Formula; Space group; Theory; Result; observed
FSiSr; No. 166; hybrid DFT (HSE06); calculated E_g^dir 1.77 eV; -
4H-BaGeO3; P63/mmc; hybrid DFT (HSE06); calculated E_g^dir 3.20 eV; -
Cs2F3HfO9Ta3; No. 215; hybrid DFT (HSE06); calculated E_g^dir 5.54 eV; -
ReSiP; P3m1; r2SCANh; "calculated E_g^dir 0.47 eV; crystallographic density D_x 8.53 g/cc; E_hull (compound itself excluded from the hull) 212 meV atom⁻¹"; -
cesium hafnium rhenium nitride (CsHfReN4); No. 147; hybrid DFT (HSE06); calculated E_g^dir 2.97 eV; -
potassium palladium selenide (K2PdSe2); No. 71; hybrid DFT (HSE06); "calculated E_g^dir 2.37 eV; calculated fundamental gap including spin–orbit effects 1.62 eV"; -
rhodium tantalum vanadium oxide (Rh2TaVO8); No. 44; hybrid DFT (HSE06); calculated E_g^dir 1.57 eV; -
Na2VO3; Cmc21; hybrid DFT (HSE06); calculated E_g^dir 2.94 eV; -
indium aluminum oxide (In3Al5O12); No. 230; hybrid DFT (HSE06); "calculated E_g^dir 4.32 eV; calculated fundamental gap including spin–orbit effects 4.26 eV; crystallographic density D_x 5.40 g/cc; E_hull (compound itself excluded from the hull) 58 meV atom⁻¹"; -
B2BeO6Sn; No. 148; hybrid DFT (HSE06); "calculated E_g^dir 5.81 eV; calculated fundamental gap including spin–orbit effects 5.81 eV"; -
Be2GeP4Si; No. 82; hybrid DFT (HSE06); calculated E_g^dir 1.93 eV; -
AgLiS3Si; No. 14; hybrid DFT (HSE06); calculated E_g^dir 3.91 eV; -
2H-SSeW; No. 186; hybrid DFT (HSE06); calculated E_g^dir 2.15 eV; SSeW (alloy, P63/mmc): optical gap 1.77 eV (1 layer, micro-photoluminescence peak)
As4Ga4HgS; No. 160; hybrid DFT (HSE06); "calculated E_g^dir 1.03 eV; calculated fundamental gap including spin–orbit effects 0.92 eV; crystallographic density D_x 5.75 g/cc; E_hull (compound itself excluded from the hull) 5 meV atom⁻¹"; -
Cd35HgSe12Te24; No. 115; r2SCAN+rVV10; calculated E_g^dir 0.57 eV; -
lithium vanadium fluoride (LiVF6); No. 146; r2SCAN+U+rVV10; calculated E_g^dir 3.72 eV; -